First-principles data

| Crystal | Symmetry | Case | Method | Atomic volume [A^3/atom] | lab value |
|---|---|---|---|---|---|
| ordered GaSe₀.₅S₀.₅ | P6₃mc, #186 | +1.5% isotropic strain within the (0001) plane | PBE+D3(BJ) | 23.5 | - |
| TlGaPAs | I4̄m2, #119 | - | PBE | 26.0 | - |
| rock-salt TaC | Fm-3m | - | rVV10 | 11.5 | volume = 11.04 Å³/atom (diffraction) |
| PdPtCo₂O₄ | C2/m, #12 | +2% isotropic strain within the (010) plane | SevenNet-l3i5 (machine-learned potential) | 11.3 | - |
| α-NaMnO₂ | C2/m, #12 | - | PET-OMat-S (machine-learned potential) | 11.3 | volume = 10.70 Å³/atom (diffraction) |
| InGaAlAs₃ | P3m1, #156 | -1.5% isotropic strain within the (0001) plane | MACE-MPA-0 (machine-learned potential) | 25.0 | - |
| ordered Sn₀.₁₂₅Si₀.₈₇₅ | Pm, #6 | -1% isotropic strain within the (001) plane | GFN1-xTB (tight binding) | 22.7 | - |
| MgGeN₂ | P2₁/c, #14 | - | PBE | 12.8 | - |
| HfZrNb₂O₈ | P4̄m2, #115 | - | PBE | 11.1 | - |
| Ga₂GeSiO₇ | Cm, #8 | - | AM05 | 11.1 | - |
| CaFeCoAs₂ | I4̄m2, #119 | - | PBE | 16.9 | - |
| AlInPAs | R3m, #160 | -0.8% isotropic strain within the (112̄0) plane | PBE | 24.7 | - |